formula & symmetry & system & functional & remark & result & expt. \\
\hline
Mg3La & I4/mmm & - & vdW-DF-cx & - & mean atomic volume 26.7 Å^3/atom & Mg3La (Fm-3m): volume = 26.16 Å³/atom (diffraction) \\
NbV$_{3}$C$_{2}$N$_{2}$ & Pmm2, no. 25 & - & PBEsol & - & lowest optical-branch frequency at the BZ center (negative for an imaginary mode) 146.0 cm-1 & - \\
W$_{8}$SiGe$_{3}$ & P422, no. 89 & - & PBEsol & - & mean atomic volume 14.9 Å^3/atom & - \\
SnAu & Cmcm, no. 63 & - & LAK & doubtful: it includes the strain energy of another functional's geometry & energy per atom referenced to the P63/mmc structure 41.12 meV atom⁻¹ & - \\
Y$_{3}$CuSi$_{2}$Al$_{3}$ & P$\bar{6}$2m, no. 189 & - & PET-OMAD-S (machine-learned potential) & - & lowest optical-branch frequency at the BZ center (negative for an imaginary mode) 125.8 cm-1 & - \\
Rh$_{4}$Cd$_{3}$MgGe$_{2}$ & Cm, no. 8 & - & r2SCAN & - & mean atomic volume 17.4 Å^3/atom & - \\
GaScSr & P4/nmm, no. 129 & - & optPBE-vdW & - & calculated E$_{gap}$ 0.00 eV & - \\
Ga$_{2}$Al$_{2}$PBi$_{3}$ & Amm2, no. 38 & - & r2SCAN & without LO-TO splitting & highest phonon wavenumber at q = 0 (without LO–TO splitting) 366 cm-1 & - \\
Rb3Al2GaBi3H3 & R3 & +1% uniaxial strain along [1-100] & r2SCAN & without LO-TO splitting & highest phonon wavenumber at q = 0 (without LO–TO splitting) 1614 cm-1 & - \\
PtPdCa$_{2}$H$_{8}$ & C2/m, no. 12 & - & HSE06 & - & calculated E$_{gap}$ 1.78 eV & - \\
Cu$_{5}$Mo & Cmmm, no. 65 & lattice parameters set to MoNi$_{5}$ values & EAM (force field) & - & lowest optical-branch frequency at the BZ center (negative for an imaginary mode) 163.4 cm-1 & - \\
InSb$_{3}$SeTe$_{5}$ & R3m, no. 160 & - & optB88-vdW & doubtful: it includes the strain energy of another functional's geometry & E$_{f}$ -0.18 eV/atom & - \\